Task: estimate the DFT-HSE06 result for Ba2TlNbO6 [Fm-3m].
Answer: atomic volume 15 Å³/atom

Task: estimate the DFT-r2SCAN result for rhombohedral ZnCuIrEu [R3m].
Answer: density of states within about 0.2 eV of the Fermi energy 1.479 states/eV per atom, mean carrier speed at the Fermi energy 1.451 10⁵ m/s, spin polarization near E_F 74.48 %, Voigt–Reuss–Hill shear modulus 32.15 GPa, isotropic Young's modulus in the Voigt–Reuss–Hill (VRH) scheme 83.90 GPa and elastic constant C11 165.9 GPa

Task: estimate the DFT-PBEsol result for IrAgCu2Al4 [P3m1].
Answer: wavenumber of the lowest-lying optical phonon at the Brillouin zone centre (negative if imaginary) 69.64 cm⁻¹

Q: What does DFT-PBEsol give for Al3PAs2 [Imm2] (+3% biaxial strain in the (001) plane)?
A: The atomic volume is 23 Å³/atom.

Q: What does SOGGA give for tetragonal ZnBe₂MgS₄ [P4̄2m] (under biaxial strain of +1% in the (001) plane)?
A: The wavenumber of the lowest-lying optical phonon at the Brillouin zone centre (negative if imaginary) is 109.3 cm⁻¹.

Task: estimate the DFT (LDA) result for cubic ZnRa₂TeO₆ [Fm3̄m].
Answer: wavenumber of the lowest-lying optical phonon at the Brillouin zone centre (negative if imaginary) 105.3 cm⁻¹

Q: What does AM05 give for WMoSn [I4/mmm]?
A: The heat of formation is 0.0 eV atom⁻¹.

Task: estimate the DFT-PBEsol result for monoclinic TiZr₂HfO₈ [Pm] (under biaxial strain of +2% in the (001) plane).
Answer: E_strain 4.722 meV per atom and average in-plane stress (tensile positive) 1.927 GPa

Task: estimate the DFT (LDA) result for cubic Al₃Rh [Pm3̄n] (remark: doubtful: it includes the strain energy of another functional's geometry).
Answer: heat of formation -0.6 eV atom⁻¹

Task: estimate the WC result for GeSi3 [P-4m2] (+1.5% biaxial strain in the (001) plane, other dimensions held).
Answer: E_strain 5.751 meV per atom and average in-plane stress (tensile positive) 2.898 GPa

Q: What does HSE06@PBE give for hexagonal SrNaCO₃F [P6̄m2]?
A: The calculated E_g^dir is 5.324 eV.

Task: estimate the DFT-PBEsol result for monoclinic GaIn₂NaI₄ [P2/m].
Answer: electron effective mass 0.25 mₑ

Q: What does PET-OMat-S (machine-learned potential) give for hexagonal AuPrSi [P6₃mc] (remark: doubtful)?
A: The heat of formation is -0.8 eV atom⁻¹.

Task: estimate the DFT-PBEsol result for monoclinic Cd₆S₅Te [Cm] (remark: doubtful: the gap is so narrow that the bands may be inverted).
Answer: orientationally averaged effective hole mass (harmonic average) 0.195 mₑ

Q: What does PET-OMAD-S (machine-learned potential) give for rhombohedral Al₂GaInN₄ [R3̄m] (under an applied pressure of 20 GPa)?
A: The atomic volume is 9 Å³/atom.

Q: What does DFT-PBEsol give for trigonal Fe₂YS₃ [P3̄m1] (remark: not the ground state)?
A: The atomic volume is 17 Å³/atom.

Task: estimate the HISS+SOC result for orthorhombic Al₃Pd₆NbTa₂ [Cmmm].
Answer: density of states within about 0.4 eV of the Fermi energy 0.453 states/eV per atom and excess enthalpy over a mechanical mixture of P4/mmm NbPd₂Al and P4/mmm TaPd₂Al -2.578 meV per atom

Task: estimate the DFT-r2SCAN result for tetragonal NbTaTi₂Ge₂ [P4̄m2] (keeping the Sc₂TaNbGe₂ lattice).
Answer: density of states within about 0.2 eV of the Fermi energy 0.656 states/eV per atom, isotropically averaged Drude plasma energy 3.586 eV, unscreened plasma energy in the basal plane 4.014 eV, intraband plasma frequency ω_p (E ∥ c) 2.521 eV, ρ_0λ averaged over transport directions 15.59 10⁻¹⁶ Ω m² and bulk resistivity × MFP, basal plane 13.63 10⁻¹⁶ Ω m²

Task: estimate the SCAN result for tetragonal GeSi₂ [I4̄m2] ((001) biaxial strain, ε_∥ = -3%, ε_⊥ = 0).
Answer: E_strain 27.35 meV per atom and average in-plane stress (tensile positive) -7.407 GPa

Q: What does DFT-r2SCAN give for AuAs [I4/mmm]?
A: The density ρ is 11.12 g/cc, the mean nearest-neighbour (NN) spacing is 2.576 Å, the unit cell dimension a is 3.718 Å, the lattice parameter c is 11.74 Å and the mean distance d_avg of the 6 nearest atoms from the As site is 2.703 Å.

Task: estimate the DFT-r2SCAN result for tetragonal BaO2 [I4/mmm] (-2% uniaxial strain along [100]).
Answer: atomic volume 16 Å³/atom
In experiments on unstrained BaO2 (I4/mmm), the volume is 16.33 Å³/atom (diffraction).

Task: estimate the DFT-HSE06 result for YRu2Sb2 [I4/mmm].
Answer: bulk elastic modulus 136 GPa

Task: estimate the DFT-HSE06 result for thortveitite-type Ca2As2O7 [C2/m].
Answer: calculated bandgap 5.7 eV

Q: What does DFT-PBEsol give for tetragonal Al₂CTe [P4̄m2]?
A: The wavenumber of the lowest-lying optical phonon at the Brillouin zone centre (negative if imaginary) is 139.5 cm⁻¹.

Task: estimate the rVV10 result for monoclinic MoRe₂S₅Te [Cm].
Answer: heat of formation -0.5 eV atom⁻¹

Q: What does WC give for rhombohedral PtV₃Hf₂ [R3̄m]?
A: The density of states within about 0.2 eV of the Fermi energy is 0.837 states/eV per atom.

Task: estimate the r2SCAN+SOC result for RbAu5 [P6/mmm].
Answer: density of states within about 0.2 eV of the Fermi energy 0.221 states/eV per atom

Task: estimate the PBEsol0 result for monoclinic Rb₃BAs₂ [C2/c] (under an applied pressure of 3 GPa).
Answer: calculated E_g^dir 3.062 eV

Task: estimate the DFT-PBEsol result for rhombohedral Ti₃TaHf₂N₆ [R32].
Answer: bulk elastic modulus 294 GPa

Q: What does r2SCAN+rVV10 give for trigonal Pb₃SnGe₄ [P3m1]?
A: The atomic volume is 30 Å³/atom.

Task: estimate the optB88-vdW result for monoclinic SnPbSSe [P2/m].
Answer: heat of formation -0.6 eV atom⁻¹

Task: estimate the GAM result for tetragonal Ca₃AsBrCl₂ [P4/mmm].
Answer: wavenumber of the lowest-lying optical phonon at the Brillouin zone centre (negative if imaginary) -81.91 cm⁻¹, ε_∞ (isotropic average) 4.553 and mean long-wavelength refractive index 2.134